Calculated properties

C4 Si3 Zr1 in No. 156 was studied in LDA, where its cell volume per atom equals 11.6 Å3/atom.
Nb1 O6 Sn1 Sr2 in No. 123 was studied in PBE, where its cell volume per atom equals 13.9 Å3/atom.
Within HSE06, Ba2OSe in P3m1 is found to have a calculated band gap of 2.87 eV.
CuO in P42/mmc (+2.4% biaxial strain in the (001) plane) was studied in PBEsol, where its out-of-plane strain normal to (001) equals -1.791 %.
Nb2ZrMoO8 in Pmm2 (+3% uniaxial strain along [010]) was studied in MACE-MPA-0 (machine-learned potential), where its strain energy per atom equals 4.616 meV/atom and its uniaxial stress (tension positive) equals 4.370 GPa.
Within PBE+U, As4 Gd2 Ni12 P3 in No. 174 is found to have a largest on-site spin moment of 6.910 μ_B.
Mo1 N5 Zr4 in No. 166 was studied in MACE-MPA-0 (machine-learned potential), where its cell volume per atom equals 11.9 Å3/atom.
Within PBEsol, Ba3GeS4 in Pm-3m (remark: without LO-TO splitting) is found to have a highest Γ-point phonon frequency of 213 1/cm.
Within rev-vdW-DF2, S3 Se1 Sn1 Ti1 in No. 156 is found to have a density of electronic states g(E) within roughly 0.4 eV on either side of the Fermi level of 0.470 states/eV per atom.
NaCl-type HfC was studied in r2SCAN (remark: without LO-TO splitting), where its highest Γ-point phonon frequency equals 420 1/cm.
CrO3 in Ama2 (+0.75% uniaxial strain along [001]) was studied in PBE+D3(BJ), where its strain energy per atom equals -0.028 meV/atom and its uniaxial stress (tension positive) equals 0.139 GPa.
Ga2 In1 Sb3 in No. 119 was studied in r2SCAN, where its cell volume per atom equals 30.9 Å3/atom.
Within PW91, a nanosheet of Hf1 S4 Sn1 is found to have an electron affinity χ of 6.26 eV.
WMo3Ru12 in Pmm2 was studied in PBEsol, where its maximum distance from W to its first-shell neighbors equals 2.721 angstrom.
Al2 In1 N3 in No. 9 ((010) plane strained biaxially by +1.5%, remaining dimensions unchanged) was studied in LAK, where its electron effective mass m* equals 0.26 mₑ.
Within PBE, C1 Hf1 N3 Ti3 in No. 38 (+0.75% isotropic strain within the (100) plane) is found to have a density of electronic states g(E) within roughly 0.2 eV on either side of the Fermi level of 0.380 states/eV per atom, a strain energy per atom of 1.851 meV/atom and an average in-plane stress (σxx + σyy)/2 (tensile > 0) of 3.945 GPa.
B1 In1 P2 in No. 160 (+3% isotropic strain within the (101̄0) plane) was studied in PET-OMat-S (machine-learned potential), where its cell volume per atom equals 18.9 Å3/atom.
Ba1 Hf2 O6 Sr1 in No. 225 was studied in LDA, where its energy measured from that of the P4/mmm ordering with an unlike-pair fraction of 33% equals 3.246 meV/atom.
O4 Ti1 V1 in No. 14 (-1.5% isotropic strain within the (001) plane) was studied in WC, where its calculated band gap equals 0.00 eV.
PtS2 in P-3m1 (-1.5% uniaxial strain along [11-20]) was studied in r2SCAN+rVV10 (remark: doubtful: it relaxed to a cell whose proportions differ from the given one's by over 8%), where its calculated direct band gap equals 1.069 eV.
Within MACE-MPA-0 (machine-learned potential), Cl6 Cs2 Ga1 Li1 in No. 166 (remark: without LO-TO splitting) is found to have a highest Γ-point phonon frequency of 296 1/cm.
Li1 Mg2 Pt1 in No. 225 was studied in PBE, where its cell volume per atom equals 16.7 Å3/atom.
Ruddlesden-Popper Sr2SnO4 in I4/mmm (-1.6% biaxial strain in the (110) plane) was studied in r2SCAN, where its calculated band gap equals 3.70 eV. When unstrained Sr2SnO4 (Cmce) is measured, the optical gap is 4.6 eV (roughly, at an unstated temperature, by optical absorption).
Within TPSS, sellaite (MgF₂) (TiO2 (rutile) type input geometry) is found to have a cell volume per atom of 11.1 Å3/atom. Experiment gives it a volume of 10.88 Å³/atom (diffraction).